Compound	Symmetry	Case	observed	Theory	Remark	Result
In3La	Pm-3m	-	-	GGA-PBE	-	bulk modulus B0 50 GPa
trigonal Se	-	under biaxial strain of -2.4% in the (10-10) plane	unstrained Se (P3121): volume = 27.26 Å³/atom (diffraction)	vdW-DF-cx	-	atomic volume 23.9 Å³/atom
Ge2SbScTe5	P3m1	-	-	vdW-DF-C09	-	hole effective mass (harmonic mean over directions) 0.086 mₑ
Fe2GeO5	Cmc2_1	-	-	PBE+U	-	magnetization M 0.00 μB/atom
TiZr2N3	P2_1/m	-	-	SevenNet-0 (machine-learned potential)	-	atomic volume 11.5 Å³/atom
tetragonal La2CoO4	I4/mmm	+1% uniaxial strain along [100]	unstrained La2CoO4 (Cmce): ordered moment = 2.9 μB (for Co)	GGA-PBE	-	electronic DOS in a window of about ±0.2 eV centered on the Fermi energy 0.454 states/eV per atom; spin polarization near the Fermi level -67.58 %; largest on-site spin moment 1.776 μB
Si2TiO6	I4/mmm	-	-	MACE-MPA-0 (machine-learned potential)	-	atomic volume 8.2 Å³/atom
MgO	P4_2/mnm	-	MgO (Fm-3m): density = 3570 kg/m³ (323 to 373 K)	GGA-PBEsol	-	mass density 2.697 g/cm^3; average nearest-neighbour interatomic distance 1.954 Å; a 5.506 Å; c lattice constant 3.275 Å; mean distance d_avg of the 4 nearest atoms from the Mg site 1.976 Å
SnGeS4	P-3m1	under +1.12% shear between [11-20] and [0001]	-	mBJ	-	calculated Eg (direct) 1.824 eV
NbTaN2	C2/m	ε_biax = +3% in the (001) plane, all other strains zero	-	GGA-PBEsol	-	electronic DOS in a window of about ±0.2 eV centered on the Fermi energy 0.200 states/eV per atom; E_strained − E_unstrained 44.31 meV/atom; mean in-plane normal stress in the tension-positive convention 21.64 GPa
Ni3AgCs2F12	R-3m	-	-	PBE+U	-	largest on-site spin moment 1.670 μB
Co6TaGeSi	P-6	spins ferromagnetic	-	GGA-PBEsol	-	electronic DOS in a window of about ±0.2 eV centered on the Fermi energy 1.106 states/eV per atom; spin polarization near the Fermi level -26.16 %; largest on-site spin moment 0.556 μB
CrFeNi2P2	P-62m	+3% biaxial strain in the (0001) plane	-	GGA-PBE	-	εzz (z normal to the (0001) plane) -2.485 %
Cu2Nb	P6_422	P = 1.5 GPa	-	GGA-PBE	-	atomic volume 14.2 Å³/atom
MgNaF3	Pnma	under biaxial strain of +0.75% in the (001) plane	-	PBEsol0	-	calculated Eg (direct) 9.953 eV
HgSe	P3_121	cell parameters taken from HgS	-	GGA-PBEsol	-	average nearest-neighbour interatomic distance 2.741 Å; mean distance d_avg of the 6 nearest atoms from the Se site 2.741 Å
ZnSiPBi	R3m	P = 1 GPa	-	AM05	doubtful: the k-mesh, or the interpolation on it, may be too coarse	total DOS at the Fermi energy 0.633 states/eV per atom; Fermi-surface average of vF 5.816 10⁵ m/s
CdI2	-	sheet	-	PBE+D3	-	mean in-plane stiffness (2D Young's modulus) 26.05 N/m
Ni3Pt3FeTi	P-4m2	-	-	MACE-MPA-0 (machine-learned potential)	-	atomic volume 13.5 Å³/atom
SnTiS3Se	P3m1	-	-	PET-OMAD-S+D3(BJ) (machine-learned potential)	-	atomic volume 19.8 Å³/atom
WMoO6	Pmm2	+1.2% biaxial strain in the (001) plane	-	GGA-PBE	-	mean in-plane normal stress in the tension-positive convention 4.950 GPa
CdKF3	Pm-3m	cell parameters taken from KZnF3	-	PBEsol+D3(BJ)	without LO-TO splitting	ω_max(Γ) 742 cm-1
Heusler SnCo2Ti	-	+1% strain applied along the [110] axis	-	GGA-PBEsol	doubtful	electronic DOS in a window of about ±0.2 eV centered on the Fermi energy 0.412 states/eV per atom; spin polarization near the Fermi level 36.73 %
Ge5Si11	Pm	under biaxial strain of -1% in the (010) plane	-	GGA-PBE	-	E_strained − E_unstrained 2.818 meV/atom; mean in-plane normal stress in the tension-positive convention -2.011 GPa